Computed values

According to r2SCAN meta-GGA, BaSrCa2N8 (P2) has an atomic volume of 14.8 Å^3/atom.
At the GW (G0W0@HSE06) level, Sc3InN4 (scandium indium nitride) (Pm-3m) (pressurized to 1.5 GPa) shows a computed lowest direct bandgap of 1.650 eV.
According to DFT (PBEsol), Ga4PAsSb2 (I-4) has an atomic volume of 24.7 Å^3/atom.
According to WC, Na3InP2 (sodium indium phosphide) (Ibam) (-1% biaxial strain parallel to (001)) has a strain energy per atom of 0.539 meV/atom and a direction-averaged in-plane stress σip (positive for tension) of -0.348 GPa.
At the HSE06 hybrid DFT level, HfO2 (Pca21) shows a computed lowest direct bandgap of 6.252 eV. In the lab, HfO2 (monoclinic, P21/c) shows a smallest direct gap of 5.61 eV (powder, 300 K, diffuse reflectance).
At the DD-r2SCANH level, TiHfO4 (I41/a) shows a computed bandgap energy of 5.54 eV. When TiHfO4 (orthorhombic, Pbcn) is measured, the optical gap is 3.42 eV (film, annealed, indirect allowed transition, XPS Hf:Ti 0.38:0.62, optical absorption).
According to SevenNet-l3i5 (machine-learned potential), intermetallic W3Cr (Cmmm) has a VRH shear modulus G of 79.29 GPa, a polycrystalline Young's modulus (Hill) of 220.2 GPa, an isotropic Poisson ratio (VRH) of 0.389, a polycrystalline longitudinal sound velocity of 5.139 km s⁻¹, a polycrystalline shear wave velocity of 2.194 km s⁻¹ and a Debye temperature ΘD from the average sound velocity of 298.0 K.
At the DFT (PBEsol) level, SrLuCuS3 (strontium lutetium copper sulfide) (Cmcm) shows a VRH shear modulus G of 24.22 GPa, a polycrystalline Young's modulus (Hill) of 64.47 GPa, an isotropic Poisson ratio (VRH) of 0.331, a polycrystalline longitudinal sound velocity of 4.083 km s⁻¹ and a polycrystalline shear wave velocity of 2.052 km s⁻¹.
According to MACE-MPA-0 (machine-learned potential), ZrGeO4 (Cmmm) (-0.75% biaxial strain in the (001) plane) has a strain energy per atom of 1.248 meV/atom and a direction-averaged in-plane stress σip (positive for tension) of -2.324 GPa.
According to r2SCAN meta-GGA, NaMgBiO4 (sodium magnesium bismuth oxide) (I-4) (pressurized to 20 GPa) has a computed lowest direct bandgap of 0.750 eV.
According to DFT (PBEsol), CsAuF4 (cesium gold fluoride) (Immm) has a static dielectric constant κ of 6.3.
According to PET-OMAD-S (machine-learned potential), InAl3P3Sb (R3m) has an elastic stiffness c44 of 28.53 GPa, an isotropic Poisson ratio (VRH) of 0.299, a HV (empirical estimate) of 4.767 GPa, a polycrystalline longitudinal sound velocity of 5.525 km s⁻¹, a polycrystalline shear wave velocity of 2.958 km s⁻¹ and a Debye temperature ΘD from the average sound velocity of 342.9 K.
At the DFT (PBEsol) level, Au2ZnSiSe2S2 (C2) shows a formation energy per atom of -0.30 eV atom⁻¹.
At the TM level, intermetallic VPt3 (Fmmm) shows an atomic volume of 14.5 Å^3/atom. As measured, VPt3 (Pm-3m) has a volume of 14.49 Å³/atom (diffraction).
At the DFT (PBEsol) level, MgCd2Se2Te (Imm2) shows an atomic volume of 29.5 Å^3/atom.
At the HSE06 hybrid DFT level, BaGa2Te4 (barium gallium telluride) (Cccm) shows a frequency of the lowest Γ-point optical mode (negative values denote imaginary frequencies) of 30.51 1/cm.
According to r2SCAN meta-GGA, intermetallic SrErIr4 (F-43m) has an atomic volume of 18.3 Å^3/atom.
According to MACE-MPA-0 (machine-learned potential), Hg2SiS4 (I-4) has a bulk elastic modulus of 31 GPa.
At the DFT (PBEsol) level, Ga4S4TeSe (Imm2) shows a static dielectric constant κ of 8.9.
At the HSE06 hybrid DFT level, Y2ZrN3 (yttrium zirconium nitride) (P-3m1) (pressurized to 16 GPa) (remark: without LO-TO splitting) shows a maximum zone-center phonon frequency (no LO-TO splitting) of 571 1/cm.
At the HSE06+D3(BJ) level, AlSiS (R-3m) (+0.75% biaxial strain parallel to (0001)) shows a computed bandgap energy of 1.70 eV.
According to DFT (PBEsol), K4Pt2SeS3 (C2) has an atomic volume of 24.3 Å^3/atom.
At the PET-OMAD-S (machine-learned potential) level, Hf3Al2B4 (R32) (-1.6% uniaxial strain along [1-100]) shows an atomic volume of 12.2 Å^3/atom.
At the r2SCAN+D4 level, intermetallic Au4Al3 (I4/mmm) (remark: doubtful: it includes the strain energy of another functional's geometry) shows a formation energy per atom of -0.36 eV atom⁻¹.
At the AM05 level, K2InBr5 (potassium indium bromide) (C2) shows a computed bandgap energy of 2.79 eV.
At the HSE06 hybrid DFT level, BSi2As (I-42d) (+1.5% biaxial strain parallel to (001)) (remark: without LO-TO splitting) shows a maximum zone-center phonon frequency (no LO-TO splitting) of 750 1/cm.
According to WC, CaPb2SnTe4 (calcium lead tin telluride) (P2/m) (uniaxial [001] strain of -1.2%) has a strain energy per atom of 0.650 meV/atom and a longitudinal stress in uniaxial tension (+) or compression (−) of -0.526 GPa.
At the vdW-DF3-opt2 level, BaCa2PSb (P4mm) shows an electron effective mass of 0.47 m_e.
At the HISS level, intermetallic RhSn2 (I4/mcm) (-1% biaxial strain parallel to (001)) shows a computed bandgap energy of 0.00 eV. Experiment gives unstrained RhSn2 (C16, I4/mcm) a band gap of 0 eV (a metal, no gap).
According to r2SCAN meta-GGA, Hg4Be3Se2Te5 (R3m) has a formation energy per atom of -0.26 eV atom⁻¹.
According to DFT (PBEsol), Zn2STe (P3m1) (+2.4% biaxial strain in the (11-20) plane, other dimensions held) (remark: doubtful: the gap is so narrow that the bands may be crossed or inverted) has a computed bandgap energy of 0.02 eV. Experiment gives unstrained ZnS0.5Te0.5 (alloy) a band gap of 2.36 eV.
At the DFT (PBEsol) level, SrYNO (P4/mmm) shows an electron effective mass of 0.22 m_e.